First-principles data

[r²SCAN] CrH₂IO₆ (space group P1): density = 4.81 g/cm³, cohesion energy = 3.59 eV/atom
[r²SCAN+U] BaCsNiO₃ (space group P2₁/m): density = 5.29 g/cm³, E_compound − E_competing phases = 34 meV/atom
[HSE] Cu₄K₂Se₉Y₄ (space group C2/m): calculated bandgap energy = 1.54 eV
[r²SCAN] OsTe₂ (space group Pa3̄): calculated bandgap energy = 0.00 eV
[HSE] Cs₃S₂Se (space group P2/m): calculated direct gap Eg^dir = 2.40 eV
[HSE] AlH₄K (space group F4̄3m): formation energy = -0.18 eV/atom; vs experiment: AlH4K (Pnma): formation enthalpy -183.7 kJ/mol (single crystal, 298 K)
[GGA-PBE] DyPt2Sb (space group Pnma): formation energy = -0.89 eV/atom
[r²SCAN+rVV10] F₅KMgSr (space group P4/nmm): mean atomic volume = 13.6 Å3/atom
[HSE] FeMgNiO₄ (space group Imma): Eg^HSE06 = 0.75 eV
[r²SCAN] GaLuO₂ (space group P6₃mc): calculated bandgap energy = 2.07 eV
[r²SCAN] Ga₂O₆Re (space group P4₂/mnm): maximal altermagnetic spin-splitting energy = 0.26 eV, average altermagnetic (AM) splitting of opposite-spin bands = 0.055 eV, E(lowest non-altermagnetic order) − E(lowest altermagnetic order) = 16.8 meV per magnetic atom
[HSE] SrTe₂ (space group I4/mcm): calculated direct gap Eg^dir = 2.07 eV
[GGA-PBE] V5B4S4 (space group C2/m): maximum on-site magnetic moment = 1.05 Bohr magnetons, saturation magnetisation μ_0M_s = 0.00 T, magnitude of the spin polarisation P at the Fermi energy = 0.0 %, min(E_non-FM) − EFM = -23 meV per magnetic atom
[r²SCAN] Fe₂O₈P₂Rb (space group I4̄): magnetization M = 0.00 Bohr magnetons per atom
[HSEsol] InK₂Li₃Te₄ (space group Pmc2₁): calculated direct gap Eg^dir = 2.36 eV, calculated Eg (with SOC) = 2.09 eV, density = 4.02 g/cm³, E_compound − E_competing phases = 15 meV/atom
[r²SCAN] wurtzite AlAs (space group P6₃mc): mean atomic volume = 22.9 Å3/atom; vs experiment: AlAs (F-43m): volume 22.67 Å³/atom (diffraction)